First-principles data

With HSE06 hybrid DFT, we obtain for 1T-LiTiS2 (P-3m1) a calculated band gap of 1.4 eV. With r2SCAN meta-GGA, we obtain for LaMnO3 (Im-3) a largest atomic moment of 3.37 μB, a magnetisation of 0.78 T, a size of the spin polarisation at Fermi level of 100 % and a lead of parallel spins over the best other order of 73 meV per magnetic atom. In experiments on LaMnO3 (orthorhombic perovskite, Pnma), the ordered moment is 3.87 μB (powder, for Mn, earlier experiment). With r2SCAN meta-GGA, we obtain for monoclinic UO3 (C2/m) a volume of 17 Å³/atom. As measured, UO3 (Pm-3m) has a volume of 17.82 Å³/atom (diffraction). With r2SCAN meta-GGA, we obtain for hexagonal Mn6Mo6P7 (P-6) a density of 7.14 g/cm³, an energy above competing phases of 1 meV/atom, a cohesive energy of 4.61 eV/atom and a states at Fermi level of 0.42 per eV per atom. With DFT (PBE), we obtain for tetragonal Ac2Sc2BaO7 (I4/mmm) a density of 7.16 g/cm³ and a cohesive energy of 6.62 eV/atom. Calculations on tetragonal GaLaSrO4 (I4mm) with r2SCAN meta-GGA yield a net moment of 0.0 μB/atom. With HSE06 hybrid DFT, we obtain for trigonal Au2Ca6N3Cl (P-3m1) a calculated band gap of 1.5 eV. Calculations on OsRhGeP7 (P1) with r2SCAN meta-GGA yield a volume of 16 Å³/atom.